Calculated properties

monoclinic Ba₂BiSb₃S₈ in Cm by r2SCAN+D3(BJ) => calculated band gap 1.23 eV
monoclinic Ag₂ZnSiO₄ in Pc, -0.8% biaxial strain in the (001) plane by DFT (r2SCAN) => calculated band gap 1.01 eV
monoclinic C₁₆H₁₀ZnN₄S₄ in C2 by rVV10 => calculated band gap 2.55 eV
tetragonal Mg₅Lu in P4/mmm by WC => calculated band gap 0.00 eV
monoclinic Ba₃SrPd₄Te₄ in C2, -0.75% biaxial strain in the (010) plane by hybrid DFT (HSE06) => calculated band gap 1.02 eV
ScNbCo4 in F-43m by r2SCAN+rVV10 => calculated band gap 0.00 eV
Ce2CN2O2 in P-3m1, on the lattice of Yb2CN2O2 by TASK => calculated band gap 0.00 eV
tetragonal ScMn₂Ga₄ in I4/mmm by DFT (PBEsol) => calculated band gap 0.00 eV
Cu2ZnCdGa2S6 in P1, +1.2% biaxial strain in the (001) plane by DD-RSH-CAM => calculated band gap 2.19 eV
triclinic Ag₂HgGeSe₂Te₂ in P1 by GW (G₀W₀@HSE06) (remark: doubtful) => calculated band gap 0.90 eV
orthorhombic Zr₂Co₂Li in Immm, -3% uniaxial strain along [010], other dimensions held by MS2 => calculated band gap 0.00 eV
Ba2OsN2 in I4/mmm by ωB97X => calculated band gap 5.14 eV
trigonal Cs₂TcF₆ in P-3m1 by r2SCAN-L => calculated band gap 0.00 eV
monoclinic CdZn₃S₃Se in Cm, on the lattice of MgZn3S3Se by hybrid DFT (HSE06) => calculated band gap 2.74 eV
cubic ZrRuMnAl in F-43m, +0.8% uniaxial strain along [001] by DFT (r2SCAN) => calculated band gap 0.00 eV
NpPd2Ge2 in I4/mmm by HISS (remark: doubtful: it relaxed to a cell whose proportions differ from the given one's by over 8%) => calculated band gap 0.00 eV
rock-salt cadmium telluride in Fm-3m by rMS-RPBEl => calculated band gap 0.00 eV; vs experimental value: CdTe (F-43m): band gap = 1.45 eV (298 K)
tetragonal ordered Sn₀.₆₂₅Si₀.₃₇₅ in P-4m2, +3.38% shear strain between [110] and [001] by hybrid DFT (HSE06) => calculated band gap 0.00 eV
tetragonal Mo₄CrSi₃ in I4/mcm, +0.5% biaxial strain in the (100) plane by DFT (PBEsol) => calculated band gap 0.00 eV
trigonal Mn₂W₇ in P-3m1 by DFT (r2SCAN) => calculated band gap 0.00 eV
InGaO3 in Cmc21, +1% biaxial strain in the (010) plane by HSE06+D3 => calculated band gap 3.32 eV; vs experimental value: unstrained InGaO3 (β-Ga2O3 type, C2/m): band gap = 3.3 eV (approximate)
tetradymite-type Sb₂SeTe₂, -3% biaxial strain in the (11-20) plane by vdW-DF-cx => calculated band gap 0.00 eV; vs experimental value: unstrained Sb2SeTe2 (R-3m): band gap = 0.34 eV (296 K, optical transmission)
Zn2GaIn in Pmma, on the lattice of Zn2GaAl by HISS => calculated band gap 0.00 eV
monoclinic MgPb₃S₄ in C2/m by TPSSh => calculated band gap 1.18 eV